Calculated properties

According to GGA-PBE, an ultrathin sheet of AlN (aluminium nitride) has a calculated minimum direct band gap of 3.605 eV.
In experiments on unstrained Si (Fd-3m), the volume is 20.02 Å³/atom (300 K, diffraction). At the GGA-PBE level, elemental silicon-II (uniaxial [110] strain of +2.4%) shows a volume of 15.4 A^3/atom.
At the r2SCAN+rVV10 level, tetragonal SnCdS₂ in P4mm (at a pressure of 2 GPa) shows a volume of 22.6 A^3/atom.
According to PBE+D3(BJ), orthorhombic TaMo₃S₈ in Imm2 (uniaxial [001] strain of -0.5%) has a strain energy of 0.325 meV/atom and a longitudinal stress in uniaxial tension (+) or compression (−) of -1.042 GPa.
According to PBE+D3(BJ), orthorhombic AuAlOSe in Pmm2 (remark: doubtful) has a near-Fermi-level density of states (DOS, window half-width ≈ 0.2 eV) of 0.355 states/eV per atom.
According to AM05, zincblende niobium(III) nitride in F4̄3m has a near-Fermi-level density of states (DOS, window half-width ≈ 0.2 eV) of 0.692 states/eV per atom, an average Fermi velocity of 3.719 10⁵ m/s and a relative energy vs. the wurtzite polymorph of 45.96 meV/atom.
As measured, Rb2SnCl6 (Fm-3m) has a = 10.137 Å (diffraction). According to DFT-LDA, Rb2SnCl6 in Fm-3m has a density of 3.603 g/cm3, a mean nearest-neighbor separation of 2.650 Å, an a-axis lattice constant of 9.747 Å and a ⟨d⟩ from the Rb site to its 12 NNs of 3.446 Å.
According to r²SCAN, CdAl2SnO6 in P-6m2 has a volume of 12.3 A^3/atom.